Calculated properties

formula, symmetry, case, theory, remark, result, lab value
ordered Cd0.8Hg0.2S, "P3m1, no. 156", +0.8% uniaxial strain along [0001], Stillinger-Weber (force field), -, strain energy Es 0.520 meV atom⁻¹; uniaxial stress σ (positive in tension) 0.837 GPa, -
Y2Sc2InN5, R3m, -, PBEsol, -, enthalpy of formation -1.52 eV atom⁻¹, -
SnAl2, "Pnnm, no. 58", -, PBE, -, volume 23.9 Å3/atom, -
Ba2RuVO6, P4/mmm, +2% uniaxial strain along [110], PBE, -, a 4.072 angstrom; cell parameter along the c axis 7.848 angstrom; mass density 6.672 g/cc; mean distance to the closest neighbouring atom 2.143 angstrom; d_min(V–first shell) 1.867 angstrom; longest V bond length in the first coordination shell 2.036 angstrom, -
ZnSb2, "Pa-3, no. 205", -, PBE, -, "mass density 6.712 g/cc; mean distance to the closest neighbouring atom 2.793 angstrom; a 6.736 angstrom; ⟨dNN⟩ (Zn site, 6-fold coordination) 2.793 angstrom", -
AgGaS2, "P-4m2, no. 115", -, WC, -, theoretical lowest direct bandgap 0.575 eV, "AgGaS2 (chalcopyrite, I-42d): band gap 2.75 eV"
TaSnS2, P63/mmc, -, WC, doubtful: it includes the strain energy of another functional's geometry, enthalpy of formation -0.95 eV atom⁻¹, -
InSbSe3, -, "2D sheet, on the lattice of BiSbSe3", LDA, -, theoretical energy gap 0.61 eV, -
Mg3CdZn2O6, "P3m1, no. 156", -, SevenNet-l3i5 (machine-learned potential), -, polycrystalline shear modulus in the Voigt-Reuss-Hill approximation 35.69 GPa; Young's modulus (Voigt–Reuss–Hill average) 96.94 GPa; single-crystal elastic constant C11 166.1 GPa; single-crystal elastic constant C12 91.44 GPa; single-crystal elastic constant C13 86.37 GPa; single-crystal elastic constant C33 163.5 GPa, -
ordered Sn0.5Ge0.25Si0.25, "Pmm2, no. 25", +1% biaxial strain in the (001) plane, PBE, -, strain energy Es 1.525 meV atom⁻¹; average in-plane stress (tensile positive) 0.824 GPa, -
ordered Si0.5Ge0.5, "P3m1, no. 156", at 4 GPa, SCAN, -, theoretical energy gap 0.46 eV, "Si0.5Ge0.5 (alloy, amorphous): optical gap 1.45 eV (film, hydrogenated a-Si,Ge:H, about 50 at.% Ge, glow discharge, Tauc plot)"
HfTaSi2, R-3m, -, r2SCAN, -, a 3.687 angstrom; cell parameter along the c axis 18.23 angstrom; mass density 9.644 g/cc; mean distance to the closest neighbouring atom 2.597 angstrom, -
TaVTe8, "P422, no. 89", +3.6% biaxial strain in the (110) plane, SevenNet-l3i5 (machine-learned potential), -, strain energy Es 7.956 meV atom⁻¹; average in-plane stress (tensile positive) 1.011 GPa, -
TiO2, "P6222, no. 180", -, AM05, -, volume 19.7 Å3/atom, TiO2 (P42/mnm): volume 10.41 Å³/atom (diffraction)
kotoite-type Mg3B2O6, -, -1.5% biaxial strain in the (010) plane, PBEsol, -, volume 9.1 Å3/atom, unstrained Mg3B2O6 (Pnnm): volume 9.29 Å³/atom (diffraction)
GaBP2, P-4m2, -, LDA, without LO-TO splitting, ω_max(Γ) 679 cm-1, -
Ni2SiO4, "Fd-3m, no. 227", -2.4% biaxial strain in the (111) plane, MACE-MPA-0 (machine-learned potential), -, strain energy Es 16.11 meV atom⁻¹; average in-plane stress (tensile positive) -11.63 GPa, -
BaCu3V4O12, R-3, -, PBE+U, -, volume 10.6 Å3/atom, -
Ti2VMoN2, "Imm2, no. 44", -1% uniaxial strain along [010], r2SCAN, -, a 4.039 angstrom; unit-cell parameter b 4.211 angstrom; cell parameter along the c axis 8.384 angstrom; mass density 6.304 g/cc; mean distance to the closest neighbouring atom 2.010 angstrom; d_min(Ti–first shell) 2.019 angstrom, -
V3Mn3Sn2, Pm, +2% uniaxial strain along [010], PBE, doubtful, electronic density of states near the Fermi level (within about 0.2 eV) 0.717 states/eV per atom; spin polarization P close to the Fermi level 10.73 %; largest local spin magnetic moment μ_spin 2.409 μ_B, -
B4NP2As, "Amm2, no. 38", -, GFN1-xTB (tight binding), doubtful: the cell is unstable against strain in DFT, polycrystalline shear modulus in the Voigt-Reuss-Hill approximation 129.6 GPa; Young's modulus (Voigt–Reuss–Hill average) 317.6 GPa; Poisson's ratio (Hill) 0.225; Vickers hardness predicted by an empirical model 19.57 GPa; longitudinal wave speed cL in a polycrystal 9.878 km s⁻¹; shear sound speed (polycrystalline) 5.884 km s⁻¹, -
TiNbO4, Cmmm, -, PBE, -, "mass density 4.992 g/cc; mean distance to the closest neighbouring atom 2.004 angstrom; a 6.685 angstrom; unit-cell parameter b 6.826 angstrom; cell parameter along the c axis 2.986 angstrom; ⟨dNN⟩ (Ti site, 6-fold coordination) 1.997 angstrom", -
NbGa2, "P6/mmm, no. 191", -, PET-OMAD-S (machine-learned potential), -, volume 15.7 Å3/atom, -
CoAg, "P3m1, no. 156", -, r2SCAN, -, magnetic moment per atom 0.93 μ_B/atom, -